Calculated properties

formula & symmetry & case & theory & remark & result & experimental value \\
\hline
BaMgTe2O7 & Ama2 & Se(O) (site 1 of 5), site fraction 1/28 & AM05 & - & calculated maximum bandgap in the neighbourhood of the Fermi energy 2.020 eV; calculated E_LUMO − E_HOMO 2.020 eV & - \\
ilmenite-type MgGeO3 & R-3 & - & revM06 & - & calculated maximum bandgap in the neighbourhood of the Fermi energy 8.297 eV; calculated E_LUMO − E_HOMO 8.297 eV & MgGeO3 (Pbca): optical gap 5.68 eV (polycrystal, 295 K, diffuse reflectance) \\
MgCdSi2P4 & I-4 & - & r2SCAN0 & - & calculated maximum bandgap in the neighbourhood of the Fermi energy 2.930 eV; calculated E_LUMO − E_HOMO 2.930 eV & - \\
MgCdZnTe3 & Imm2 & Se(Te) (next to 2 Mg and 2 Zn), site fraction 1/15 & HSE06 & - & calculated maximum bandgap in the neighbourhood of the Fermi energy 2.106 eV; calculated E_LUMO − E_HOMO 2.106 eV & - \\
MgZn2S2Se & P3m1 & - & PBEsol+D3(BJ) & - & calculated maximum bandgap in the neighbourhood of the Fermi energy 1.834 eV; calculated E_LUMO − E_HOMO 1.834 eV & - \\
Cd5Zn2S6Se & R3m & Zn(Cd)⁰ (site 3 of 5), supercell size: 42 atoms & HSE06 & - & calculated maximum bandgap in the neighbourhood of the Fermi energy 2.118 eV; calculated E_LUMO − E_HOMO 2.118 eV & - \\
Cd6HgS5Se2 & R3m & V(Cd)⁰ (site 6 of 6), supercell size: 42 atoms & SCAN+rVV10 & - & calculated maximum bandgap in the neighbourhood of the Fermi energy 0.747 eV; calculated E_LUMO − E_HOMO 0.000 eV & - \\
Mg4Zn3O7 & Imm2 & Cl(O) (site 2 of 7), with 7.14% chlorine & LDA & - & calculated maximum bandgap in the neighbourhood of the Fermi energy 1.318 eV; calculated E_LUMO − E_HOMO 0.000 eV & - \\
Mg5NiO6 & C2/m & V(O)⁰ (site 1 of 2), supercell size: 36 atoms & DD-r2SCANH & doubtful & calculated maximum bandgap in the neighbourhood of the Fermi energy 3.588 eV & - \\
Ga4Al3P4As3 & Cm & Hg(Al) (site 3 of 3), site fraction 1/9 & r2SCAN & - & calculated maximum bandgap in the neighbourhood of the Fermi energy 1.545 eV; calculated E_LUMO − E_HOMO 0.000 eV & - \\
Sr3CaO4 & Cmmm & Ba(Ca), site fraction 1/4 & DSH & - & calculated maximum bandgap in the neighbourhood of the Fermi energy 6.229 eV; calculated E_LUMO − E_HOMO 6.229 eV & - \\
MgCrP2O7 & C2 & - & DD-r2SCANH & - & calculated maximum bandgap in the neighbourhood of the Fermi energy 6.341 eV; calculated E_LUMO − E_HOMO 6.341 eV; largest on-site spin moment 3.436 μB & - \\
SnTi3O7 & P2_1/m & Bi(Sn), site fraction 1/4 & HSE06 & - & calculated maximum bandgap in the neighbourhood of the Fermi energy 2.150 eV; calculated E_LUMO − E_HOMO 0.000 eV & - \\
chalcopyrite copper thiogallate & - & Ru(Cu), site fraction 1/10 & RS-DDH & - & calculated maximum bandgap in the neighbourhood of the Fermi energy 1.635 eV; calculated E_LUMO − E_HOMO 1.635 eV; total spin moment per cell 3 μB; largest on-site spin moment 2.040 μB & undoped CuGaS2 (chalcopyrite, I-42d): band gap 2.43 eV (direct) \\
Pb6S5Te & P-3m1 & Bi(S) (site 2 of 3), site fraction 1/15 & HSE06 & - & calculated maximum bandgap in the neighbourhood of the Fermi energy 0.617 eV; calculated E_LUMO − E_HOMO 0.000 eV & - \\
germanium oxide (GeO2) & Ima2 & - & r2SCAN0 & - & calculated maximum bandgap in the neighbourhood of the Fermi energy 6.861 eV; calculated E_LUMO − E_HOMO 6.861 eV & GeO2 (amorphous): optical gap 5.6 eV (absorption edge, fused glass) \\
PbO & I4/m & - & r2SCAN & - & calculated maximum bandgap in the neighbourhood of the Fermi energy 1.659 eV; calculated E_LUMO − E_HOMO 1.659 eV & PbO (α, P4/nmm): band gap 1.96 eV (direct) \\
FrRbSb3 & Fmmm & - & LC-ωPBE & - & calculated maximum bandgap in the neighbourhood of the Fermi energy 3.872 eV; calculated E_LUMO − E_HOMO 3.872 eV & - \\
In2MnTeO8 & Cmmm & - & HISS & - & calculated maximum bandgap in the neighbourhood of the Fermi energy 2.784 eV; calculated E_LUMO − E_HOMO 2.784 eV; largest on-site spin moment 2.815 μB & - \\
MgZn7O8 & Cm & neutral O vacancy (site 3 of 6), 32-atom cell & HSE06@PBE & - & calculated maximum bandgap in the neighbourhood of the Fermi energy 2.636 eV; calculated E_LUMO − E_HOMO 2.636 eV & - \\
K3NaAu2Sb2 & Pm & Pb(Au), site fraction 1/8 & MVS & - & calculated maximum bandgap in the neighbourhood of the Fermi energy 0.438 eV; calculated E_LUMO − E_HOMO 0.000 eV & - \\
Na2AcYS4 & P2/m & V(Ac)⁰, supercell size: 32 atoms & r2SCAN+D3(BJ) & - & calculated maximum bandgap in the neighbourhood of the Fermi energy 2.487 eV; calculated E_LUMO − E_HOMO 0.000 eV & - \\
In5P3Sb2 & C2 & V(Sb)⁰, supercell size: 30 atoms & HSE06 & - & calculated maximum bandgap in the neighbourhood of the Fermi energy 0.692 eV; calculated E_LUMO − E_HOMO 0.000 eV & - \\
K4H3Cl & Cmmm & - & HISS & - & calculated maximum bandgap in the neighbourhood of the Fermi energy 5.161 eV; calculated E_LUMO − E_HOMO 5.161 eV & - \\
scheelite-type yttrium vanadate & - & Ir(V), with 12.5% iridium & HSE06 & - & calculated maximum bandgap in the neighbourhood of the Fermi energy 2.702 eV; calculated E_LUMO − E_HOMO 2.702 eV & undoped YVO4 (I41/amd): band gap 3.5 eV \\
K3BiAs6Se12 & P-3 & H(i)⁰, supercell size: 44 atoms & r2SCAN+D3(BJ)-ATM & - & calculated maximum bandgap in the neighbourhood of the Fermi energy 0.937 eV; calculated E_LUMO − E_HOMO 0.346 eV & - \\
LiNbO3-type ZnTiO3 & R3c & Se substituting for Ti, 1 in 8 & DSH & - & calculated maximum bandgap in the neighbourhood of the Fermi energy 4.678 eV; calculated E_LUMO − E_HOMO 4.678 eV & undoped ZnTiO3 (R-3): band gap 3.1 eV \\
Na2MnSiSe4 & P-4 & neutral Mn-on-Na antisite (site 1 of 3), 32-atom cell & HSE06 & doubtful: the moment doesn't fit the electron count, so bands are partly filled on this k-mesh & calculated maximum bandgap in the neighbourhood of the Fermi energy 2.455 eV; calculated E_LUMO − E_HOMO 0.000 eV; total spin moment per cell 4.25 μB; largest on-site spin moment 4.478 μB & - \\
Pb3Cd3S5Se & P1 & - & r2SCAN & - & calculated maximum bandgap in the neighbourhood of the Fermi energy 1.201 eV; calculated E_LUMO − E_HOMO 1.201 eV & - \\
Li3CuCl4 & R3m & Te substituting for Cl (site 4 of 4), 1 in 16 & HSE06 & - & calculated maximum bandgap in the neighbourhood of the Fermi energy 3.055 eV; calculated E_LUMO − E_HOMO 0.000 eV; total spin moment per cell 1 μB; largest on-site spin moment 0.477 μB & - \\
Fr4AuBr3 & Cmmm & Br(Au)⁰, supercell size: 32 atoms & DD-r2SCANH & - & calculated maximum bandgap in the neighbourhood of the Fermi energy 5.175 eV; calculated E_LUMO − E_HOMO 5.175 eV & - \\
silicon monophosphide (SiP) & P-3m1 & - & HSE06+D3(BJ) & - & calculated maximum bandgap in the neighbourhood of the Fermi energy 1.044 eV; calculated E_LUMO − E_HOMO 1.044 eV & SiP (Cmc21): band gap 1.71 eV \\